DFT results

Compound  Space group  Method  Remark  Result  expt.
zinc-blende CdTe  F-43m  GLLB-SC  -  hole conductivity effective mass (directional harmonic mean) 0.198 mₑ  hole mass = 0.66 m_e (zincblende)
SrMg2As2  P-3m1  PET-OMat-S (machine-learned potential)  -  V/N 25.5 Å^3/atom  -
TiSiC2  P-4m2  PBE  -  V/N 11.8 Å^3/atom  -
LiI  Fm-3m  PBE0@PBE  -  calculated energy gap 6.00 eV  band gap = 5.9 eV
gamma-magnesium silver antimonide  -  PBEsol  without LO-TO splitting  maximum zone-center phonon frequency (no LO-TO splitting) 180 cm^-1  -
trigonal Cd₂BaP₂  P3̄m1, No. 164  PBEsol  -  cell length a 4.370 angstrom; unit-cell edge length c 7.483 angstrom; calculated density 5.690 g/cm³; mean NN distance 2.753 angstrom  a = 4.402 Å (powder, Guinier X-ray diffraction)
hexagonal SnSrGe  P6̄m2, No. 187  PBEsol  -  calculated density 5.414 g/cm³; mean NN distance 2.984 angstrom; cell length a 4.709 angstrom; unit-cell edge length c 4.455 angstrom; mean distance between the tin site and the 3 closest atoms 2.719 angstrom  -
trigonal Al₂Ru₃Ti  P3̄m1, No. 164  PW91  -  density of states N(E) averaged over approximately E_F ± 0.2 eV 0.619 states/eV per atom  -
monoclinic CdMg₃Te₄  Cm, No. 8  HSE06@PBE  -  calculated energy gap 2.61 eV  CdMg3Te4 (alloy, F-43m): band gap = 2.8 eV (film)
Ta2NbB6  R-3m  rSCAN  -  V/N 9.2 Å^3/atom  -
tetragonal Al₂AgTi  I4̄m2, No. 119  EAM (force field)  -  Hill shear modulus 20.31 GPa; VRH Young's modulus 56.26 GPa; elastic stiffness constant C11 97.51 GPa; elastic stiffness constant C12 76.05 GPa; elastic stiffness constant C13 72.95 GPa; elastic stiffness constant C33 96.02 GPa  -
monoclinic NbAsP  Cm, No. 8  LDA  doubtful: it includes the strain energy of another functional's geometry  formation energy per atom -0.69 eV per atom  -